- tetragonal ZnSnPb$_{2}$Te$_{4}$ (space group No. 123), at a pressure of 2 GPa: PET-OMat-S (machine-learned potential) atomic volume 31.0 Å^3/atom
- monoclinic Nb$_{10}$Ta (space group No. 12): r²SCAN atomic volume 18.0 Å^3/atom
- Fe2Co4AlZn (space group P4/nmm): SevenNet-l3i5 (machine-learned potential) atomic volume 11.8 Å^3/atom
- tetragonal InIr$_{2}$Ta (space group No. 123): r²SCAN atomic volume 16.7 Å^3/atom
- Ag2CdGeTe4 (space group I-42m): r²SCAN atomic volume 32.2 Å^3/atom
- C2As2F12N2Te4 (space group P21/c), at 2 GPa: r²SCAN+D3(BJ) atomic volume 16.8 Å^3/atom
- tetragonal IrTi$_{5}$ (space group No. 123): PET-OMat-S (machine-learned potential) atomic volume 16.5 Å^3/atom
- rhombohedral MnGeN$_{2}$ (space group No. 166): SevenNet-l3i5 (machine-learned potential) (remark: not the ground state) atomic volume 11.2 Å^3/atom
- trigonal Mg$_{2}$PbSnSe$_{2}$Te$_{2}$ (space group No. 156), -2% (0001) biaxial strain: HSE atomic volume 31.1 Å^3/atom
- orthorhombic FeSi$_{2}$: CHGNet 0.3.0+D3(BJ) (machine-learned potential) atomic volume 12.0 Å^3/atom; vs experiment: volume = 12.54 Å³/atom (diffraction)
- triclinic C$_{3}$S$_{8}$ (space group No. 2), at a pressure of 6 GPa: HSE06+D3(BJ) atomic volume 16.0 Å^3/atom; vs experiment: C3S8 (P-1) at ambient pressure: volume = 20.98 Å³/atom (diffraction)
- TiNi3Au2 (space group Cmmm): PET-OMat-S (machine-learned potential) atomic volume 13.7 Å^3/atom